Simulation summary

- Li4La4SiGe5 (Cm): PET-MAD-S 1.6 (machine-learned potential) bulk modulus B 57 GPa
- Si (Ia-3), neutral Si vacancy, 32-atom cell, from the pure elements: PBE energy of formation 1.90 eV; vs expt.: Si (Fd-3m): vacancy formation energy 4 eV (high-purity bulk, annealed in hydrogen)
- VNiSi (110) surface (F-43m, #216), 5.7 Å thick film: PBEsol magnetic moment per atom 0.09 μB/atom
- ordered CuGa<sub>0.5</sub>Al<sub>0.5</sub>O<sub>2</sub> (P-3m1, #164), neutral Ga monovacancy, 32-atom supercell: PBEsol theoretical largest energy gap near the Fermi level 1.338 eV, theoretical energy gap between occupied and unoccupied states 0.000 eV; vs expt.: undoped CuGa0.5Al0.5O2 (alloy, R-3m): band gap 2.84 eV (optical absorption)
- L10 NiPd (P4/mmm): PET-OMat-S (machine-learned potential) average volume per atom 13.2 Å³/atom
- Ti2AlGaO6 (R3): PBE electronic DOS in a window of about ±0.4 eV centered on the Fermi energy 0.503 states/eV per atom, spin polarisation in the vicinity of the Fermi level 98.20 %, largest local spin magnetic moment μ<sub>spin</sub> 1.119 μ_B
- ordered Sn<sub>0.5</sub>Si<sub>0.5</sub>O<sub>2</sub> (010) surface (Cmmm, #65), 9.8 Å thick film: PBE0@PBE electron affinity 5.11 eV
- Ru<sub>2</sub>NiPt<sub>3</sub>Al<sub>6</sub> (Cm, #8): WC (remark: doubtful: it includes the strain energy of another functional's geometry) mixing energy relative to RuNi<sub>2</sub>Al<sub>3</sub> and RuPt<sub>2</sub>Al<sub>3</sub> in the Cmmm structure 6.331 meV per atom
- CuHg<sub>3</sub>S<sub>4</sub> (Pmm2, #25), Ga substitutional on Hg (site 2 of 2), with 16.7% gallium: PBEsol (remark: doubtful: the average over energy may be far from the value at the Fermi level itself, and can even change the other way) electronic DOS in a window of about ±0.4 eV centered on the Fermi energy 0.244 states/eV per atom
- Si<sub>5</sub>C (100) surface (I-4m2, #119), slab thickness 5.4 Å, H-passivated: PBEsol theoretical E<sub>g</sub> 0.19 eV
- PbCdSSe (P3m1, #156), Tl substitutional on Cd, 1/9 substitution: LDA (remark: doubtful: it includes the strain energy of another functional's geometry) ΔE<sub>sub</sub> 0.68 eV
- cubic AlAs, P substitutional on As, 1/16 substitution: PBEsol theoretical largest energy gap near the Fermi level 1.306 eV, theoretical energy gap between occupied and unoccupied states 1.306 eV; vs expt.: undoped AlAs (F-43m): band gap 2.16 eV
- MoSSe, Bi substituting for Mo (next to 4 S and 2 Se) in a sheet, 25% Bi: r²SCAN thickness excluding van der Waals radii 3.355 Å, avg. dopant–NN distance (6 neighbors) 2.723 Å, areal strain based on area per atom 14.98 %
- rutile-type ZrO<sub>2</sub> (P4<sub>2</sub>/mnm, #136), N substitutional on O, 1/16 substitution: r²SCAN lattice parameter a 4.886 Å, c-axis length 3.264 Å, avg. dopant–NN distance (3 neighbors) 2.170 Å, per-atom volume change ΔV/V<sub>0</sub> 0.933 %
- Zn<sub>2</sub>Al<sub>3</sub> (010) surface (Immm, #71), 7.1 Å thick film: PBEsol workfunction 4.14 eV
- β-GaS (P63/mmc), sheet, 4 layers: LDA ionisation energy 5.86 eV; vs expt.: GaS (P63/mmc): ionisation energy 6.5 eV
- Ti<sub>3</sub>CoNi<sub>4</sub>Si<sub>4</sub> (Pm, #6), neutral Ni monovacancy (site 4 of 4), 24-atom supercell, referenced to the pure elements: PBEsol energy of formation 2.55 eV
- ordered In<sub>0.75</sub>Ga<sub>0.25</sub>Te (Pm, #6), freestanding sheet, 1 ML: PET-MAD-S 1.6+D3(BJ) (machine-learned potential) energy of cleavage 0.28 J m-2
- Rb<sub>2</sub>CaH<sub>4</sub>, slab model of the (001) surface, thickness ~15 Å, Cl replacing the outermost H atoms: HSE06 theoretical minimum direct energy gap 5.038 eV
- AlBNAs (R3m, #160): LDA theoretical minimum direct energy gap 0.599 eV
- NaTl-type LiZn (111) surface (Fd-3m, #227), 14.0 Å thick film: PET-OMAD-S (machine-learned potential) surface formation energy 0.74 J m-2
- RbAgHfTe3 (P21/m): PBE ΔE<sub>f</sub> -0.80 eV per atom
- In<sub>2</sub>NAs (P3m1, #156): PBE ΔE<sub>f</sub> 0.16 eV per atom
- CaF<sub>2</sub>, slab model of the (111) surface, thickness ~9 Å, Br replacing the outermost F atoms: LDA electron affinity 3.74 eV
- ScAlIn<sub>2</sub>O<sub>6</sub> (R3, #146): PBE mixing energy relative to ScInO<sub>3</sub> and AlInO<sub>3</sub> in the R3c structure 6.106 meV per atom
- ordered Li<sub>2</sub>Hf<sub>0.5</sub>Zr<sub>0.5</sub>O<sub>3</sub> (C2, #5): SCAN (remark: doubtful: it includes the strain energy of another functional's geometry) mixing energy relative to Li<sub>2</sub>ZrO<sub>3</sub> and Li<sub>2</sub>HfO<sub>3</sub> in the C2/c structure 0.030 meV per atom
- MgZn3O4 (P3m1), (11-20) surface, 8.1 Å film: HSE03 theoretical minimum direct energy gap 3.071 eV; vs expt.: MgZn3O4 (alloy, P63mc): band gap 3.83 eV (film, optical absorption)
- ScAlN2 (P4/mmm), (110) surface, 6.4 Å film: HSEsol electron affinity 1.95 eV
- TiWO<sub>5</sub> (100) surface (Pmn2<sub>1</sub>, #31), 7.6 Å thick film: r²SCAN (remark: doubtful: it includes the strain energy of another functional's geometry) surface formation energy 0.59 J m-2
- rocksalt AlN (001) surface, 6.1 Å thick film: HSE06@PBE theoretical minimum direct energy gap 4.350 eV; vs expt.: AlN (F-43m): smallest direct gap 5.93 eV (film, spectroscopic ellipsometry)
- PdAu<sub>3</sub> (100) surface (I4/mmm, #139), 6.1 Å thick film: WC electronic DOS in a window of about ±0.2 eV centered on the Fermi energy 0.342 states/eV per atom
- In<sub>12</sub>P<sub>6</sub>As<sub>3</sub>BiSb<sub>2</sub> (P1, #1): HSE06 (remark: doubtful: it includes the strain energy of another functional's geometry) mixing energy relative to In<sub>4</sub>P<sub>2</sub>AsSb and In<sub>4</sub>P<sub>2</sub>AsBi in the Cm structure 3.192 meV per atom